Calculated properties

Within HSE06, ScAlSe2O6F2 (space group Pm, monoclinic) is found to have a calculated VBM–CBM gap of 5.18 eV.
vanadium carbide (V4C3) (space group Cmmm, orthorhombic) was studied in PET-MAD-S 1.6 (machine-learned potential) (remark: without LO-TO splitting), where its ω_max(Γ) equals 763 cm⁻¹.
Within LDA, intermetallic PdNiGaAl (space group P4mm, tetragonal) is found to have an electronic density of states near the Fermi level (within about 0.2 eV) of 0.358 states/eV per atom and a mean carrier speed at the Fermi energy of 7.740 10⁵ m/s.
LaSb2O4Br (space group P4/mmm, tetragonal) was studied in r2SCAN, where its lowest optical phonon frequency at Γ (imaginary shown as negative) equals 20.23 cm⁻¹.
Within LDA, Nb4InC2Se (space group P-6m2, hexagonal) (remark: doubtful: it includes the strain energy of another functional's geometry) is found to have a formation energy of -0.65 eV atom⁻¹.
Within r2SCAN-L, Al3B3P4As2 (space group P3m1, trigonal) is found to have a volume per atom of 16.7 Å3/atom.
Within LDA, francium gold sulfide (FrAu3S2) (space group P-3m1, trigonal) (constrained to the FrAg3S2 lattice) is found to have a calculated direct gap Eg,dir of 1.630 eV.
Within r2SCAN, gallium aluminum antimonide (Ga6AlSb7) (space group I-4m2, tetragonal) is found to have a calculated direct gap Eg,dir of 0.567 eV.
Within PBEsol, BaAlAs2O8 (space group P-3m1) is found to have a formation energy of -1.89 eV atom⁻¹.
Within BEEF-vdW, rubidium potassium gold antimonide (RbKAuSb) (space group P21/m, monoclinic) (remark: doubtful) is found to have a hole eff. mass (directional harmonic avg.) of 1.674 m0.
Within PET-MAD-S 1.6 (machine-learned potential), Cs2CaGeCl6 (space group Fm-3m, cubic) is found to have a volume per atom of 30.8 Å3/atom.
Measurements on SiO2 (C2221) find a volume of 15.08 Å³/atom (diffraction). orthorhombic tridymite (silica) (space group C2221, orthorhombic) was studied in r2SCAN-L, where its volume per atom equals 14.6 Å3/atom.
ordered Ga0.5Al0.5As (space group P21/m, monoclinic) was studied in PET-OMAD-S (machine-learned potential), where its volume per atom equals 23.4 Å3/atom.
Within HISS+SOC, zirconium tantalum titanium boride (ZrTa2TiB4) (space group Pmm2, orthorhombic) is found to have an electronic density of states near the Fermi level (within about 0.2 eV) of 0.254 states/eV per atom.
Within optPBE-vdW, MgAgGaSe2S (space group P1, triclinic) is found to have an excess enthalpy over a mechanical mixture of Cm MgAgGaSe3 and Cm MgAgGaS3 of -4.107 meV/atom.
intermetallic Au3Al (space group Imm2, orthorhombic) was studied in PET-OMat-S (machine-learned potential) (remark: doubtful: it relaxed to a cell whose proportions differ from the given one's by over 8%), where its formation energy equals -0.25 eV atom⁻¹.
intermetallic Pt2NiGa (space group P4/mmm, tetragonal) (shear strain of +4.5% between the [001] and [100] directions) was studied in PBEsol, where its lowest optical phonon frequency at Γ (imaginary shown as negative) equals 68.23 cm⁻¹.
Within HSE06, Cs2AgBiBr6 (cesium silver bismuth bromide) (space group Fm-3m, cubic) (P = 6 GPa) is found to have a volume per atom of 31.3 Å3/atom.
When unstrained Pd (Fm-3m) is measured, the plasma energy is 6.5 eV (crystalline, Drude range up to 0.16 eV, damping 0.16 eV, optical), the plasma energy is 5.46 eV (Drude fit by eye to infrared optical constants) and the plasma energy is 5.67 eV (from infrared Drude fit, optical). fcc palladium (+1.5% equibiaxial strain in (111)) was studied in LDA, where its electronic density of states near the Fermi level (within about 0.2 eV) equals 2.257 states/eV per atom, its mean carrier speed at the Fermi energy equals 2.898 10⁵ m/s, its direction-averaged Drude plasma frequency equals 7.249 eV, its bare in-plane plasma frequency ωp,ab equals 7.048 eV, its c-axis Drude plasma frequency equals 7.637 eV and its orientationally averaged ρλ figure of merit equals 4.112 10⁻¹⁶ Ω m².
Pd3InSnSe2 (space group R-3m) was studied in PBEsol, where its volume per atom equals 19.3 Å3/atom.
silicon-III (shear strain of +3.6% between the [001] and [110] directions) was studied in PBEsol, where its strain energy Es equals 4.664 meV/atom and its shear stress σs equals 2.285 GPa.
Within r2SCANh, YAgSSe (space group Cmm2, orthorhombic) (uniaxially strained by +2.25% along [010]) is found to have a calculated VBM–CBM gap of 1.87 eV.
AlInGa2S4Se2 (space group P1) was studied in PBEsol (remark: doubtful: it relaxed to a cell whose proportions differ from the given one's by over 8%), where its volume per atom equals 23.3 Å3/atom.
TaSi2 (space group Cmcm) was studied in LDA, where its electronic density of states near the Fermi level (within about 0.2 eV) equals 0.400 states/eV per atom.